{"compound": "Mn2(SO4)(OH)2", "space_group": "C2/c", "method": "r2SCAN+U", "volume [Å³ per atom]": 10.7, "measured": "volume 10.66 Å³/atom (diffraction)"}
{"compound": "La2MgNi3Sn4", "space_group": "P-4m2", "method": "r2SCAN", "states at the Fermi level per eV per atom of its element (La 5d)": 0.56, "states at the Fermi level per eV per atom of its element (La 4f)": 0.089, "states at the Fermi level per eV per atom of its element (Ni 3d)": 0.54, "states at the Fermi level per eV per atom of its element (Sn 5s)": 0.035, "states at the Fermi level per eV per atom of its element (Sn 5p)": 0.32}
{"compound": "Zr2Pd", "space_group": "I4/mcm", "method": "r2SCAN", "colour CIELAB (L*)": 82, "colour CIELAB (a*)": 2, "colour CIELAB (b*)": 6, "colour CIELAB (C*)": 7}
{"compound": "Y6PaO12", "space_group": "R-3", "method": "r2SCAN", "mean Bader charge (Y) [e]": 2.24, "mean Bader charge (Pa) [e]": 2.93, "mean Bader charge (O) [e]": -1.36}
{"compound": "Pb3(AsO4)2", "space_group": "P21/c", "method": "r2SCAN", "mean electron mass [electron masses]": 1.90}
{"compound": "GaNb2F11", "space_group": "Ibam", "method": "r2SCAN", "energy above hull [meV/atom]": 69, "cohesive energy [eV/atom]": 4.89, "density [g/cm³]": 3.30}
{"compound": "Hg3PaTe2Cl6", "space_group": "P2_1/c", "method": "r2SCAN+rVV10", "band centre from the valence band top (filled shells, Te 5s) [eV]": -12.44, "electrons per atom (filled shells, Te 5p)": 4.4, "band centre from the valence band top (filled shells, Te 5p) [eV]": -3.67, "electrons per atom (filled shells, Cl 3p)": 5.4, "band centre from the valence band top (filled shells, Cl 3p) [eV]": -4.09}
{"compound": "Pd(SO4)2·2H2O", "space_group": "P2_1/c", "method": "HSE06", "computed band gap [eV]": 3.01}